Computed values

Q: What does PET-OMat-S (machine-learned potential) give for Fe<sub>4</sub>GeSi<sub>3</sub> (R3, no. 146)?
A: The Hill shear modulus is 122.9 GPa, the isotropic Young's modulus in the Voigt–Reuss–Hill (VRH) scheme is 305.0 GPa, the second-order elastic constant C<sub>11</sub> is 362.6 GPa, the second-order elastic constant C<sub>12</sub> is 113.7 GPa, the second-order elastic constant C<sub>13</sub> is 108.0 GPa and the second-order elastic constant C<sub>33</sub> is 379.9 GPa.

In experiments on unstrained FeSi (cubic B20, P213), the highest zone-centre phonon is 436 cm⁻¹ (Raman scattering).
Q: What does vdW-DF2 give for epsilon-FeSi (P213) (-4.5% uniaxial strain along [111]) (remark: without LO-TO splitting)?
A: The highest Γ-point phonon frequency is 480 cm-1.

Task: estimate the HSE06@PBE result for GaAlN2 (Pm) (+2.4% biaxial strain in the (010) plane).
Answer: calculated electronic band gap 3.80 eV

Task: estimate the DFT-LDA result for Ge2CO6 (C222).
Answer: calculated electronic band gap 3.01 eV

Task: estimate the DFT (r2SCAN) result for half-Heusler ScNiBi (F-43m).
Answer: Hill shear modulus 61.47 GPa, isotropic Young's modulus in the Voigt–Reuss–Hill (VRH) scheme 153.0 GPa, second-order elastic constant C<sub>11</sub> 189.6 GPa, second-order elastic constant C<sub>12</sub> 54.74 GPa and second-order elastic constant C<sub>44</sub> 57.79 GPa

Experiment gives unstrained AuIn2 (Fm-3m) a volume of 22.91 Å³/atom (diffraction).
Q: What does DFT (PBE) give for fluorite-type AuIn<sub>2</sub> (-1% isotropic strain within the (001) plane)?
A: The average volume per atom is 24.7 Å^3/atom.

Q: What does DFT (PBEsol) give for In<sub>3</sub>GaAs<sub>4</sub> (R3m, no. 160) (cell parameters taken from In<sub>3</sub>GaP<sub>4</sub>)?
A: The average nearest-neighbor distance is 2.476 Å and the average As-site bond length (4 nearest neighbors) is 2.502 Å.

Q: What does DFT-LDA give for a 2D slab of VHfS<sub>2</sub>Se<sub>2</sub> (under an in-plane biaxial strain of +0.5%)?
A: The work function Φ is 5.81 eV.